- Ge₄S₂SeTe in R3m, neutral sulfur-on-selenium antisite, 32-atom supercell: DFT-PBEsol (remark: doubtful: it relaxed to a cell whose proportions differ from the given one's by over 8%) theoretical largest eigenvalue gap in the neighborhood of the Fermi level 0.277 eV, theoretical occupied-unoccupied gap 0.277 eV
- CuC₂N₃ in Cmcm: HSE06+D3(BJ) theoretical largest eigenvalue gap in the neighborhood of the Fermi level 3.442 eV, theoretical occupied-unoccupied gap 3.442 eV
- CsKNiC₄N₄ in C2/c: TM theoretical largest eigenvalue gap in the neighborhood of the Fermi level 3.161 eV, theoretical occupied-unoccupied gap 3.161 eV
- GaAl₅P₆ in R3: WC theoretical largest eigenvalue gap in the neighborhood of the Fermi level 1.729 eV, theoretical occupied-unoccupied gap 1.729 eV
- K₂NaTiOF₅ in I4mm: DD-RSH-CAM theoretical largest eigenvalue gap in the neighborhood of the Fermi level 9.952 eV, theoretical occupied-unoccupied gap 9.952 eV
- SnSi7C8 in Pmm2, Ge substituting for Si (site 5 of 5), 3.57% Ge: optB88-vdW theoretical largest eigenvalue gap in the neighborhood of the Fermi level 1.226 eV, theoretical occupied-unoccupied gap 1.226 eV
- Cd₃ZnS₄ in Pm, neutral copper interstitial defect, 32-atom supercell: optB88-vdW theoretical largest eigenvalue gap in the neighborhood of the Fermi level 0.933 eV, theoretical occupied-unoccupied gap 0.000 eV
- NaAuSe₂ in P2₁/c, neutral helium interstitial defect, 32-atom supercell: r²SCAN+D3(BJ) theoretical largest eigenvalue gap in the neighborhood of the Fermi level 1.113 eV, theoretical occupied-unoccupied gap 1.113 eV
- ScAg11O18 in P1: DFT-HSE06 theoretical largest eigenvalue gap in the neighborhood of the Fermi level 1.652 eV, theoretical occupied-unoccupied gap 1.652 eV
- Fr5HF4 in I4/m, neutral F vacancy, 30-atom cell: DFT-HSE06 theoretical largest eigenvalue gap in the neighborhood of the Fermi level 2.489 eV, theoretical occupied-unoccupied gap 0.667 eV, net spin magnetic moment per cell 1 μ_B, largest on-site spin moment 0.022 μ_B
- SnGe₅Si₂ in I4̄: r²SCAN+D3(BJ) theoretical largest eigenvalue gap in the neighborhood of the Fermi level 0.493 eV, theoretical occupied-unoccupied gap 0.493 eV
- SiO₂ in Im3̄m: DFT (LDA) theoretical largest eigenvalue gap in the neighborhood of the Fermi level 5.487 eV, theoretical occupied-unoccupied gap 5.487 eV; vs measured: SiO2 (α-quartz, P3121): band gap 8.9 eV
- MgCdZn4S6 in R3m, neutral Cd vacancy, 48-atom cell: DFT-PBEsol theoretical largest eigenvalue gap in the neighborhood of the Fermi level 1.839 eV, theoretical occupied-unoccupied gap 0.000 eV
- MnB₂TiO₆ in R3̄: DD-RSH-CAM theoretical largest eigenvalue gap in the neighborhood of the Fermi level 4.635 eV, theoretical occupied-unoccupied gap 4.635 eV, largest on-site spin moment 4.560 μ_B
- MgAc₂NiO₆ in Fm3̄m, substitutional sulfur on the oxygen site, 1-in-24 replacement: Hartree-Fock theoretical largest eigenvalue gap in the neighborhood of the Fermi level 9.584 eV, theoretical occupied-unoccupied gap 9.584 eV
- RbH4VO2F4 in C2/c: MS-PBEl theoretical largest eigenvalue gap in the neighborhood of the Fermi level 3.303 eV, theoretical occupied-unoccupied gap 1.364 eV
- SbGaS₂Te in Cc, substitutional bismuth on the tellurium site, 1-in-6 replacement: DFT-HSE06 (remark: doubtful) theoretical largest eigenvalue gap in the neighborhood of the Fermi level 0.885 eV
- B₅PAs₂Sb₂ in Imm2: DFT-r2SCAN theoretical largest eigenvalue gap in the neighborhood of the Fermi level 0.502 eV, theoretical occupied-unoccupied gap 0.502 eV
- CuBC₄N₄ in P4̄3m, substitutional rhenium on the copper site, 1-in-4 replacement: DFT-HSE06 theoretical largest eigenvalue gap in the neighborhood of the Fermi level 1.092 eV, theoretical occupied-unoccupied gap 0.291 eV, net spin magnetic moment per cell 2 μ_B, largest on-site spin moment 0.969 μ_B
- double perovskite Ba₂YbNbO₆, substitutional sulfur on the oxygen site, 1-in-18 replacement: DFT-r2SCAN (remark: 4f levels left out) theoretical largest eigenvalue gap in the neighborhood of the Fermi level 2.869 eV, theoretical occupied-unoccupied gap 2.869 eV
- NiCl₂ in P6₃mc, substitutional selenium on the chlorine site (site 2 of 2), 1-in-16 replacement: rVV10 (remark: doubtful) theoretical largest eigenvalue gap in the neighborhood of the Fermi level 0.293 eV; vs measured: undoped NiCl2 (R-3m): band gap 4.7 eV (single crystal, 100 K, photoconductivity)
- In₃Ga₃WO₁₂ in R3, neutral gallium vacancy, 38-atom supercell: DFT-HSE06 theoretical largest eigenvalue gap in the neighborhood of the Fermi level 2.064 eV, theoretical occupied-unoccupied gap 2.064 eV, net spin magnetic moment per cell 3 μ_B, largest on-site spin moment 1.011 μ_B
- MnNiS₄, substitutional phosphorus on the sulfur site (next to 1 Mn and 2 Ni) in a sheet, 1-in-24 replacement: DFT-HSE06 (remark: doubtful) theoretical largest eigenvalue gap in the neighborhood of the Fermi level 0.524 eV, theoretical occupied-unoccupied gap 0.524 eV
- perovskite KTaO₃: B3LYP theoretical largest eigenvalue gap in the neighborhood of the Fermi level 3.739 eV, theoretical occupied-unoccupied gap 3.739 eV; vs measured: band gap 3.62 eV (perovskite, cubic, 286 K, second of two analyses, Faraday effect)